RhNiSr2O6 in I4/m, pH: 14 | a Pourbaix diagram (r²SCAN+U, with tabulated energies of ions and oxides) | ΔG_pbx (pH 14, 1.6 V): 0.08 eV/atom | fraction of non-O, non-H atoms dissolved or released as gas at pH 14 and 1.6 V: 50 % | Pilling–Bedworth ratio for the O-containing solids formed at pH 14 and 1.6 V: 0.5